At the r²SCAN level, WTiS4 in Imma shows a unit-cell parameter a of 6.658 Å, a lattice constant b of 6.998 Å, a length of lattice vector c of 9.637 Å, a density of 5.325 g/cc, a mean nearest-neighbour distance of 2.415 Å and a smallest first-neighbour distance of sulfur of 2.411 Å.
At the GGA-PBEsol level, Y2Sc5GaN8 in P4/mmm (-1% biaxial strain parallel to (001)) shows a unit-cell parameter a of 4.542 Å, a length of lattice vector c of 9.051 Å, a density of 5.196 g/cc, a mean nearest-neighbour distance of 2.222 Å, a smallest first-neighbour distance of scandium of 2.202 Å and a longest Sc–neighbour distance in the first coordination sphere of 2.291 Å.
At the GGA-PBEsol level, Sc4InN5 in R-3m (+0.8% biaxial strain in the (0001) plane) shows a unit-cell parameter a of 3.220 Å, a length of lattice vector c of 38.65 Å, a density of 5.236 g/cc, a mean nearest-neighbour distance of 2.250 Å, a smallest first-neighbour distance of scandium of 2.228 Å and a longest Sc–neighbour distance in the first coordination sphere of 2.259 Å.
According to GGA-PBEsol, GaAlNP in Pmm2 has a unit-cell parameter a of 3.487 Å, a lattice constant b of 3.530 Å, a length of lattice vector c of 4.896 Å, a density of 3.904 g/cc and a mean nearest-neighbour distance of 2.063 Å.
At the r²SCAN level, Na2LaYO4 in C2/m (-1% [100] uniaxial strain) shows a unit-cell parameter a of 11.08 Å, a lattice constant b of 3.514 Å, a length of lattice vector c of 6.171 Å, a density of 4.737 g/cc, a mean nearest-neighbour distance of 2.353 Å and a smallest first-neighbour distance of lanthanum of 2.413 Å.
According to r²SCAN, IrPtNi2Si4 in Pm (+1% [001] uniaxial strain) has a unit-cell parameter a of 5.282 Å, a lattice constant b of 3.464 Å, a length of lattice vector c of 5.893 Å, a density of 9.504 g/cc, a mean nearest-neighbour distance of 2.353 Å and a smallest first-neighbour distance of iridium of 2.326 Å.
At the GGA-PBE level, KSc2TaO6 in P4mm shows a unit-cell parameter a of 3.966 Å, a length of lattice vector c of 8.374 Å, a density of 5.118 g/cc and a mean nearest-neighbour distance of 2.086 Å.
At the GGA-PBEsol level, α-quartz SiO2 in P3221 shows a unit-cell parameter a of 4.958 Å, a length of lattice vector c of 5.453 Å, a density of 2.578 g/cc, a mean nearest-neighbour distance of 1.621 Å, a smallest first-neighbour distance of silicon of 1.621 Å and a longest Si–neighbour distance in the first coordination sphere of 1.625 Å. Experiment gives it a = 4.91, c = 5.371 Å (α-quartz, polycrystal, natural mineral in ore, XRD Rietveld refinement) and a density of 2.65 g/cm³ (β-quartz (low-temperature form, trigonal), 293 K).
At the GGA-PBE level, hexagonal FeGe in P6/mmm shows a unit-cell parameter a of 4.960 Å, a length of lattice vector c of 4.048 Å, a density of 7.422 g/cc and a mean nearest-neighbour distance of 2.479 Å. As measured, it has a = 5.002, c = 4.055 Å.
According to rev-vdW-DF2, 3R-MoSe2 in R3m has a unit-cell parameter a of 3.306 Å, a length of lattice vector c of 19.55 Å, a density of 6.839 g/cc and a mean nearest-neighbour distance of 2.537 Å. Measurements on it find a = 3.292, c = 19.392 Å (3R). Measurements on MoSe2 (P63/mmc) find a density of 6.9 g/cm³.
According to PBE+D3(BJ), MoReS3Te in P3m1 has a unit-cell parameter a of 3.286 Å, a length of lattice vector c of 12.21 Å, a density of 7.354 g/cc and a mean nearest-neighbour distance of 2.451 Å.
At the PBE+U level, Li4V3Co3O12 in F222 shows a unit-cell parameter a of 5.621 Å, a lattice constant b of 8.886 Å and a length of lattice vector c of 16.93 Å.
At the GGA-PBE level, wurtzite CuCl in P63mc (+2% biaxial strain parallel to (0001)) shows a unit-cell parameter a of 3.907 Å, a length of lattice vector c of 6.218 Å, a density of 4.000 g/cc, a mean nearest-neighbour distance of 2.372 Å, a smallest first-neighbour distance of copper of 2.372 Å and a longest Cu–neighbour distance in the first coordination sphere of 2.373 Å. In the lab, unstrained CuCl (phase not stated) shows a density of 4.14 g/cm³ (cubic crystals). In the lab, unstrained CuCl (wurtzite, P63mc) shows a = 3.91, c = 6.42 Å (high-temperature phase).
According to GGA-PBEsol, PtNi3Si4 in Pm has a unit-cell parameter a of 5.193 Å, a lattice constant b of 3.427 Å, a length of lattice vector c of 5.671 Å, a density of 7.955 g/cc, a mean nearest-neighbour distance of 2.300 Å and a conventional-cell β of 90.25 °.
According to GGA-PBEsol, InAlN2 in P3m1 (-0.5% biaxial strain parallel to (0001)) has a unit-cell parameter a of 3.291 Å, a length of lattice vector c of 5.465 Å, a density of 5.503 g/cc, a mean nearest-neighbour distance of 1.950 Å, a smallest first-neighbour distance of aluminum of 1.865 Å and a longest Al–neighbour distance in the first coordination sphere of 1.978 Å.
At the GGA-PBE level, TmPt3Ni12 in P4/mmm shows a unit-cell parameter a of 3.681 Å and a length of lattice vector c of 14.77 Å.